[HSE06] monoclinic MnReB8 (space group P2/m), in the MnFeB8 lattice: DOS near E_F (about ±0.2 eV) = 0.121 states/eV per atom, electron spin polarization in an energy window around E_F = -13.22 %, highest spin moment of any atom = 0.699 μ_B
[LAK] hexagonal Mn3Ge (space group P63/mmc), uniaxial strain ε = -0.75% along [0001]: theoretical energy gap = 0.00 eV; vs lab value: unstrained Mn3Ge (phase not stated): band gap = 0 eV (a metal, no gap)
[LDA] tetragonal TaFeGa5 (space group P4/mmm), -0.75% equibiaxial strain in (001): average volume per atom = 14.6 A^3/atom
[LDA] tetragonal TaV6 (space group I4/mmm), in the TaNb6 lattice: DOS near E_F (about ±0.2 eV) = 2.306 states/eV per atom
[r2SCAN] KBa2O6Br (space group R-3): median ħω of optical transitions = 9.471 eV
[PET-MAD-S 1.6 (machine-learned potential)] orthorhombic Ni2In (space group Cmcm), uniaxial strain ε = -1.5% along [100]: average volume per atom = 13.5 A^3/atom; vs lab value: unstrained Ni2In (P63/mmc): volume = 13.56 Å³/atom (diffraction)
[PBEsol] rhombohedral Ti4C3Pb (space group R-3m): ΔH_f = -0.79 eV atom⁻¹
[AM05] cubic Ca2ZnGe (space group Fm-3m): average volume per atom = 23.2 A^3/atom
[TM] orthorhombic CdHg3MgSe5 (space group C222) (remark: doubtful: it includes the strain energy of another functional's geometry): energy relative to the Imm2 ordering = 0.762 meV per atom
[r2SCAN] tetragonal Sr4ZnCdSn4O2S12 (space group P-4): bulk modulus B_0 = 43 GPa
[MS0] rhombohedral Sn5S2Se2Te (space group R3m): average volume per atom = 27.1 A^3/atom
[HSE06] ordered inverse spinel Zn2TiO4, +0.75% equibiaxial strain in (001): average volume per atom = 10.9 A^3/atom; vs lab value: unstrained Zn2TiO4 (P4322): volume = 10.81 Å³/atom (diffraction)
[HSE06] 21H-SiC (space group P3m1), +2% biaxial strain in (0001), no Poisson relaxation: theoretical energy gap = 2.41 eV; vs lab value: unstrained SiC (4H): band gap = 3.2 eV (approximate value)
[MS1] ThSnS3 (space group P21/m): m_h* (harmonic average over directions) = 0.719 m_0
[PBEsol] tetragonal CaRuO4 (space group I41/amd), -3% equibiaxial strain in (001): average volume per atom = 14.0 A^3/atom
[r2SCAN] hexagonal Mg4IrPtAl2 (space group P-6m2), at a pressure of 6 GPa (remark: doubtful: two programs disagree under PBEsol): optical constant n at 193 nm = 1.322
[HSE06] rhombohedral Cd3HgSe4 (space group R3m): theoretical energy gap = 0.87 eV
[PBEsol] Cr3Co (space group Pm-3n): ΔH_f = 0.03 eV atom⁻¹
[PBEsol] PrAg2Ga2 (space group I4/mmm): average volume per atom = 19.7 A^3/atom
[PBEsol] Li2RhGa (space group F-43m), -1.2% biaxial strain in the (001) plane: crystal density = 5.946 g/cc, mean nearest-neighbour distance = 2.567 angstrom, minimum first-shell distance around Li = 2.567 angstrom, maximum first-shell bond length around lithium = 2.567 angstrom, out-of-plane strain normal to (001) = 1.575 %
[HSE06+D3] rhombohedral C4F6 (space group R-3m), at a pressure of 1.5 GPa (remark: doubtful): CBM effective mass = 5.35 m_0
[B3PW91] alpha-SrSiO3 (space group C2/c): theoretical direct band gap = 6.822 eV
[PBEsol] hexagonal VNbCo6 (space group P-6m2), in the VCrCo6 lattice: DOS near E_F (about ±0.2 eV) = 0.784 states/eV per atom
[EAM (force field)] tetragonal Pt8Zr (space group I4/mmm): Hill-averaged shear modulus G_H = 30.24 GPa, aggregate Young's modulus Y (VRH) = 86.47 GPa, second-order elastic constant C11 = 248.9 GPa, second-order elastic constant C12 = 172.8 GPa, second-order elastic constant C13 = 191.7 GPa, second-order elastic constant C33 = 235.6 GPa